{"compound": "Li2MgF4", "space_group": "I4/mmm", "method": "DFT-r2SCAN", "crystallographic density Dx [g/cm^3]": 2.82, "cohesive energy of the solid [eV/atom]": 4.61}
{"compound": "HgB2O3F2", "space_group": "#5", "method": "r²SCAN+rVV10", "bulk elastic modulus [GPa]": 113}
{"compound": "FeClF2", "space_group": "#9", "method": "r²SCAN+U", "calculated minimum vertical gap between the valence and conduction bands [eV]": 2.66}
{"compound": "CrGdO4", "space_group": "#88", "method": "r²SCAN+U", "atomic volume [Å³/atom]": 12, "measured": "CrGdO4 (I41/amd): volume 13.66 Å³/atom (diffraction)"}
{"compound": "CsTlSe", "space_group": "C2/m", "method": "DFT-PBE", "atomic volume [Å³/atom]": 44}
{"compound": "NiLuSi2", "space_group": "#71", "method": "DFT-r2SCAN", "calculated energy band gap [eV]": 0.0}
{"compound": "RuInSr2O6", "space_group": "#14", "method": "DFT-r2SCAN", "crystallographic density Dx [g/cm^3]": 6.21, "decomposition energy (negative if stable) [meV atom⁻¹]": -19, "cohesive energy of the solid [eV/atom]": 5.15}
{"compound": "LaRbS2", "space_group": "#166", "method": "DFT-r2SCAN", "E_form [eV/atom]": -2.2}
{"compound": "Li2FeF6", "space_group": "P42/mnm", "method": "r²SCAN+U", "net spin moment [μ_B/atom]": 0.0}
{"compound": "Tl5Te2Br", "space_group": "#140", "method": "DFT-PBE", "E_form [eV/atom]": -0.4, "measured": "formation enthalpy -343.9 kJ/mol, or -0.4455 eV/atom (298 K, EMF measurements)"}
{"compound": "Lu2Cs3Cl9", "space_group": "#160", "method": "r²SCAN+rVV10", "E_form [eV/atom]": -2.6}
{"compound": "Na2RbBO3", "space_group": "#59", "method": "G0W0@r²SCAN", "calculated direct–fundamental quasiparticle gap difference (G₀W₀, electron–hole interaction neglected) [eV]": 0.29}